Calculated properties

DFT (r2SCAN) gives Mn2Sc3Si3 (Cmcm) an elastic constant (C11) of 184 GPa, an elastic constant (C12) of 72.2 GPa, an elastic constant (C13) of 51.9 GPa, an elastic constant (C22) of 162 GPa, an elastic constant (C23) of 44.5 GPa and an elastic constant (C33) of 212 GPa.
DFT (r2SCAN) predicts that BaAsF7 (P-1) has an electrons per atom (filled shells, Ba 5p) of 5.9, a band centre from the valence band top (filled shells, Ba 5p) of -9.00 eV, an electrons per atom (filled shells, As 4s) of 0.6, a band centre from the valence band top (filled shells, As 4s) of -10.10 eV, an electrons per atom (filled shells, As 4p) of 0.9 and a band centre from the valence band top (filled shells, As 4p) of -6.21 eV.
DFT (r2SCAN) predicts that TmNiC2 (Amm2) has a permittivity at 633 nm (ε1) of 8.6 and a permittivity at 633 nm (ε2) of 15.
r²SCAN+rVV10 predicts that Cs5BrCl4 (I4/m) has an elastic constant (C16) of 7.1 GPa.
DFT (r2SCAN) gives NpPb2CsO6 (R3) a hole mass (in the ab plane) of 1.8 m_e and a hole mass (along c) of 1.5 m_e.
DFT (r2SCAN) predicts that HfHgF6 (R-3) has an electron density of states mass of 0.77 m_e, an effective density of conduction states at 300 K of 1.7e+19 per cm³, a distance to the next conduction band of 3.46 eV, a hole mass of 2.3 m_e, a hole density of states mass of 7.5 m_e and an effective density of valence states at 300 K of 5.2e+20 per cm³.
DFT (r2SCAN) predicts that Ca2MgCu3Ga4 (P-4m2) has a permittivity at 633 nm (ε1) of -17 and a permittivity at 633 nm (ε2) of 14.
DFT (r2SCAN) predicts that Pt6AgZn (P4/mmm) has a nearest neighbours (Pt–Pt) of 2.74 Å, a nearest neighbours (Pt–Zn) of 2.74 Å and a nearest neighbours (Pt–Ag) of 2.78 Å.
DFT (r2SCAN) predicts that Ru5Mg3P4 (Pm) has an electrons per atom (filled shells, Ru 4d) of 7.5, a band centre from the Fermi level (filled shells, Ru 4d) of -2.80 eV, an electrons per atom (filled shells, P 3p) of 3.7 and a band centre from the Fermi level (filled shells, P 3p) of -5.22 eV.
r²SCAN+U+rVV10 predicts that Mn2KCs3Br8 (P-3m1) has an electrons per atom (filled shells, Cs 5p) of 6.0, a band centre from the valence band top (filled shells, Cs 5p) of -7.09 eV, an electrons per atom (filled shells, K 3p) of 6.0, a band centre from the valence band top (filled shells, K 3p) of -12.15 eV, an electrons per atom (filled shells, Mn 3d) of 5.2 and a band centre from the valence band top (filled shells, Mn 3d) of -2.73 eV.
DFT (r2SCAN) predicts that V6WGe (Pm-3) has a plasma frequency of 2.26 eV, a rms Fermi velocity of 2.01 ×10⁵ m/s and a resistivity times mean free path of 20.3 ×10⁻¹⁶ Ω m².
r²SCAN+rVV10 predicts that C7H10ClN (Pca21) has a mean Bader basin volume (C) of 10.6 Å³, a mean Bader basin volume (H) of 5.3 Å³, a mean Bader basin volume (N) of 13.5 Å³ and a mean Bader basin volume (Cl) of 34.0 Å³.
DFT (r2SCAN) predicts that SnPd9Ti2 (P4/mmm) has a mean interband ε2 from 800 to 2500 nm of 44.
DFT (r2SCAN) predicts that PdPtSi (P-62m) has an interband ε2 (3 eV) of 14 and an interband ε2 (5 eV) of 8.1.
DFT (r2SCAN) gives Cd2SiAs4 (Pnma) an electrons per atom (filled shells, Cd 4d) of 10, a band centre from the valence band top (filled shells, Cd 4d) of -9.15 eV, an electrons per atom (filled shells, Si 3p) of 2.5, an electrons per atom (filled shells, As 4s) of 1.7, a band centre from the valence band top (filled shells, As 4s) of -11.15 eV and an electrons per atom (filled shells, As 4p) of 3.8.
DFT (r2SCAN) predicts that GaZn2Pd4Ge (P4/mmm) has a formation energy of -0.49 eV/atom.
DFT (r2SCAN) predicts that Ni8La2As (Amm2) has a mean Bader basin volume (La) of 19.6 Å³, a mean Bader basin volume (Ni) of 13.4 Å³ and a mean Bader basin volume (As) of 17.7 Å³.
DFT (r2SCAN) gives Rh2NiZr3 (Cmmm) a bulk modulus of 165 GPa.
DFT (r2SCAN) gives Cu2Y2O5 (C2/m) a formation energy of -2.43 eV/atom. Experiment gives Cu2Y2O5 (Pna21) a formation enthalpy of -2210 kJ/mol (powder, 298.15 K).
DFT (r2SCAN) gives W2ErNaO8 (I-4) (remark: 4f levels left out) an energy above hull of 0.0 meV/atom, a density of 7.67 g/cm³ and a formation energy with spin-orbit coupling of -2.736 eV/atom.
DFT (r2SCAN) predicts that MnPd7Au4 (P-1) has a calculated band gap of 0.00 eV.
DFT (r2SCAN) predicts that Pd5NiMg6 (Cmmm) has a volume of 15.4 Å³/atom.
DFT (r2SCAN) predicts that AuSr2Ge (P4/mmm) has a nearest neighbours (Sr–Au) of 3.31 Å and a nearest neighbours (Sr–Ge) of 3.31 Å.
hybrid DFT (HSE06) gives ZrMoO4 (I41/amd) a calculated band gap of 3.02 eV.
r²SCAN+U predicts that NiSbF5 (P-1) has a mean Bader charge (Ni) of 1.51 e, a mean Bader charge (Sb) of 2.24 e and a mean Bader charge (F) of -0.75 e.
hybrid DFT (HSE06) predicts that CrMgSi4O10 (P4/ncc) has a calculated least direct gap of 4.63 eV.
r²SCAN shifted to the HSE06 gap gives CdTl6F8 (R-3) an onset of direct absorption at 1 per μm of 4.11 eV, a calculated onset above band gap of 0.01 eV, an onset of direct absorption at 10 per μm of 4.18 eV, a direct absorption at 589 nm of 0.00 per μm and an efficiency of an ideal solar cell 0.5 μm thick by direct absorption of 0.0 %.
r²SCAN+U shifted to the HSE06 gap gives Zn2Fe(PO4)2·4H2O (P21/c) a refractive index at 589 nm (at 49° from c) of 1.61, a refractive index at 589 nm (at 19° from a) of 1.64 and a refractive index at 589 nm (along b) of 1.65. In the lab, it shows a refractive index of 1.597 (phosphophyllite, single crystal, at 589 nm, least principal value).
DFT (r2SCAN) predicts that Zn2MgO3 (Imm2) has a hole mass (along a) of 0.69 m_e, a hole mass (along c) of 2.7 m_e and a hole mass (along b) of 10 m_e.
DFT (r2SCAN) predicts that Li(O2)4 (R-3m) has a magnetic moment of 0.33 μB/atom.
DFT (r2SCAN) predicts that PtPdMn2 (I4/mmm) has a unscreened plasma energy of free electrons of 2.67 eV, a least unscreened plasma energy over polarisations of 2.52 eV, a sunlight absorbed by an opaque piece of 39 %, a daylight through a 10 nm film of 9 %, a width of hyperbolic range of 0.00 eV and a mean interband ε2 from 800 to 2500 nm of 20.
DFT (r2SCAN) gives Ni4Pt (I4/m) an interband ε2 (3 eV) of 11 and an interband ε2 (5 eV) of 5.1.